First-principles data

1. melilite-type Ba₂ZnGe₂OS₆(201): r²SCAN ionization potential (IP) 5.5 eV
2. (H₃O)Hg(HF)F₃ in P-3m1: r2SCAN+rVV10 net magnetic moment μ 0.0 μB/atom
3. SrRuO₃(O₂) in P-1: r2SCAN+U shear modulus 20 GPa, Young's modulus (Y) 55 GPa
4. Os₃B₄ in P6₃/mmc: r²SCAN net magnetic moment μ 0.0 μB/atom
5. BAs₃N in P312, neutral N monovacancy: r²SCAN ΔM_tot per vacancy 0.00 μB
6. Zr2Ga3 in Fdd2: r²SCAN mass density 7.25 g cm⁻³, decomposition energy ΔEd (compound minus competing phases) -3 meV per atom, atomisation energy per atom 4.66 eV/atom, N(EF) 0.46 per eV per atom
7. VRu₃(30-31) in P6₃/mmc: r²SCAN vacuum work function 4.7 eV
8. Ca₂La₃Ge₃(10-12) in P6₃/mcm: r²SCAN surface energy per unit area 0.8 J/m2
9. La₃Zn₂₂ in I4₁/amd: r2SCAN+rVV10 ΔEf -0.3 eV/atom; vs experimental value: formation enthalpy -647.4 kJ/mol (powder, 298 K, solution calorimetry in liquid tin)
10. SrCaHf₂O₆ in Pmn2₁: r2SCAN+rVV10 shear modulus 98 GPa, Young's modulus (Y) 247 GPa
11. LaCu₆Ti₄Ru₄O₂₄ in Pmm2: r²SCAN (remark: the magnetic order is undecided) maximum atomic magnetic moment μ_max 1.07 μB, saturation magnetic polarisation Js 0.14 T, absolute spin polarisation at the Fermi level 100 %
12. MoTeF₁₂ in P2₁/m: r2SCAN+rVV10 mass density 3.95 g cm⁻³, decomposition energy ΔEd (compound minus competing phases) 0 meV per atom, atomisation energy per atom 3.83 eV/atom
13. Co₂MnFeS₄ in I-4: r²SCAN atomic volume 19 Å³ per atom
14. ErRh₃Ge₂(101) in Imma: r²SCAN vacuum work function 4.6 eV
15. Li₂MgGeSe₄ in P2₁: r2SCAN+rVV10 shear modulus 14 GPa, Young's modulus (Y) 38 GPa
16. CuZnAl₂Si₃BN₈ in Pc, Al-site Fe: r2SCAN, against HSE06's band edges acceptor level above the VBM 1.92 eV, deepest defect level measured from the nearest band edge 1.92 eV
17. AuVO₄ in P4/n: r²SCAN bulk modulus B 19 GPa
18. Ag₄PbMg₁₃In₂Te₂₀(310) in I-4: r²SCAN (remark: may be polar) surface energy per unit area 0.4 J/m2
19. AlNbO₃ in Cm: r²SCAN mass density 5.30 g cm⁻³, decomposition energy ΔEd (compound minus competing phases) 26 meV per atom, atomisation energy per atom 6.63 eV/atom
20. GeSi₃₅C₃₆ in P3m1: HSE calculated band-gap energy 1.1 eV
21. Li2ScHfN3 in P21/m: r²SCAN decomposition energy ΔEd (compound minus competing phases) 4 meV per atom
22. RaPd5 in Pnma: r²SCAN elongation of the equilibrium crystal shape 1.24, degree of flatness of the equilibrium particle shape 1.04, fractional area of the dominant set of symmetry-equivalent faces on the Wulff polyhedron 34 %, weighted surface energy of the Wulff shape 1.02 J/m2, formation energy of a 5 nm nanoparticle -0.074 eV/atom, sphericity of the Wulff shape 0.94
23. chopinite magnesium phosphate, Au in an interstitial position: r2SCAN, against HSE06's band edges donor energy level below the bottom of the conduction band 2.35 eV, acceptor level above the VBM 5.15 eV, deepest defect level measured from the nearest band edge 2.35 eV
24. Ca₂AcPI₄ in P3m1: HSEsol ΔEf -1.7 eV/atom